Cd6Se7Zn in R3m, no. 160
functional: Stillinger-Weber (force field)
shear modulus (Hill average): 30.53 GPa
Young's modulus (Hill average): 77.38 GPa
elastic constant C11: 102.1 GPa
elastic constant C12: 35.98 GPa
elastic constant C13: 31.00 GPa
elastic constant C33: 98.52 GPa

Li2MgCdBiSb in Pmm2
functional: AM05
remark: doubtful: the gap is so narrow that the bands may be inverted
mean electron mass: 0.03 m_e

NSnZr2 in P6_3/mmc, no. 194
functional: DFT (r2SCAN)
density of states within about 0.2 eV of the Fermi level: 0.422 states/eV per atom

P2ScTa in P4/mmm, no. 123
functional: SevenNet-0 (machine-learned potential)
energy of formation: -1.12 eV/atom

Y2Rh2Cu in Immm
functional: hybrid DFT (HSE06)
bulk modulus: 112 GPa

RhScTe in F-43m, no. 216
functional: rev-vdW-DF2
volume: 21.1 Å³/atom

BaCuSr in I4mm, no. 107
functional: HISS
density of states within about 0.2 eV of the Fermi level: 0.933 states/eV per atom
mean Fermi velocity: 3.925 10⁵ m/s

hafnium(IV) selenide in R-3m, no. 166
functional: rev-vdW-DF2
calculated smallest direct gap: 1.415 eV
measured: HfSe2 (1T, P-3m1): smallest direct gap = 2.02 eV (reflectivity)

HfMgPd2 in P6_3/mmc, no. 194
functional: DFT (r2SCAN)
density of states within about 0.2 eV of the Fermi level: 0.558 states/eV per atom

LuZr4 in I4/m, no. 87
functional: HSEsol
remark: without LO-TO splitting
top optical phonon: 163 cm-1

ordered BiPTe2I1.5Br0.5 in Cm, no. 8
functional: HSE06+D3(BJ)
calculated band gap: 0.97 eV

Sb3ScSe4Te2 in Pm, no. 6
functional: PET-OMat-S+D3(BJ) (machine-learned potential)
remark: without LO-TO splitting
top optical phonon: 231 cm-1

CaRuCoAs2 in I-4m2
functional: MACE-MPA-0 (machine-learned potential)
remark: doubtful: it relaxed to a cell whose proportions differ from the given one's by over 8%
volume: 17.7 Å³/atom

KSeO2F in P21/m
functional: SevenNet-0 (machine-learned potential)
energy of formation: -1.59 eV/atom

PbCdSe2 in P3m1
functional: mTASK
hole mass (harmonic mean over directions): 0.961 m_e

tetraarsenic triselenide in R-3m, no. 166, -0.75% [1-100] uniaxial strain
functional: r²SCAN+D3(BJ)
remark: without LO-TO splitting
top optical phonon: 289 cm-1

GeLa2Ni3 in P-6m2, no. 187
functional: DFT (r2SCAN)
density of states within about 0.2 eV of the Fermi level: 0.653 states/eV per atom

InAl4SbAs4 in R3m
functional: DFT (r2SCAN)
hole mass (harmonic mean over directions): 0.269 m_e

Ta5Zr in Cmmm, no. 65
functional: hybrid DFT (HSE06)
calculated band gap: 0.00 eV

LaNiSr2 in P4mm, no. 99, constrained to the Ca2LaNi lattice
functional: DFT (r2SCAN)
density of states within about 0.2 eV of the Fermi level: 0.876 states/eV per atom
mean Fermi velocity: 2.664 10⁵ m/s
Drude plasma energy (mean over directions): 2.639 eV
Drude plasma energy (in the basal plane): 2.740 eV
Drude plasma energy (along c): 2.423 eV
resistivity times mean free path, ρλ (mean over directions): 20.65 10⁻¹⁶ Ω m²

BaGaPt in P4/nmm, no. 129
functional: PBEsol+SOC
density of states within about 0.2 eV of the Fermi level: 0.713 states/eV per atom

Cl6CsSnY in P312, no. 149, (0001) biaxial strain, ε = -2.25%
functional: mBEEF
energy relative to the unstrained cell: 3.994 meV/atom
mean in-plane stress, positive in tension: -0.673 GPa

BiIn2Ni3 in P6/mmm, no. 191
functional: DFT (PBEsol)
volume: 17.3 Å³/atom

GaKSe2 in I4/mcm, no. 140
functional: DFT (PBEsol)
elastic constant C13: 9.12 GPa
elastic constant C33: 86.52 GPa
elastic constant C44: 13.14 GPa
Poisson's ratio (Hill average): 0.242
longitudinal speed of sound in a polycrystal: 3.295 km/s
transverse speed of sound in a polycrystal: 1.922 km/s